Simulation summary

Calculations on a two-dimensional crystal of ordered InTe0.5Se0.5 with PW91 (remark: doubtful) yield an electron affinity of 4.35 eV. With MS2, we obtain for chromium monoselenide (P63/mmc, hexagonal) (remark: not the ground state) a density of states within about 0.2 eV of the Fermi level of 0.565 states/eV per atom, a mean Fermi velocity of 3.768 10⁵ m/s, a spin polarisation near the Fermi level of 37.37 % and a largest spin moment on one atom of 3.017 μB. Measurements on it find an ordered moment of 2.9 μB (powder, for Cr, in the basal plane, neutron diffraction). With r²SCAN, we obtain for HfMoTi2O8 (Cmmm, orthorhombic) a density of 6.172 g/cm³, a mean distance to the nearest neighbour of 1.979 Å, a lattice constant a of 6.615 Å, a lattice constant b of 6.648 Å, a lattice constant c of 6.096 Å and a mean distance from the Mo site to its 6 nearest neighbours of 2.013 Å. With GGA-PBEsol, we obtain for a sheet of WS2 (+1.5% uniaxial strain along a shortest lattice vector) a work function of 5.68 eV. Calculations on hafnium orthosilicate (Cmmm, orthorhombic) (at 5 GPa) with GGA-PBEsol yield a mean electron mass of 0.53 m_e. With DFT-LDA, we obtain for germanium carbide (F-43m, cubic) (on the lattice of SiC) a hole mass (harmonic mean over directions) of 0.379 m_e. With RPBE, we obtain for a sheet of Pt3SeS5 (+0.75% biaxial strain in its plane) (remark: doubtful) an ionization energy of 6.10 eV. Calculations on Sr2OS (R-3m, rhombohedral) with r²SCAN yield a hole mass (harmonic mean over directions) of 0.671 m_e.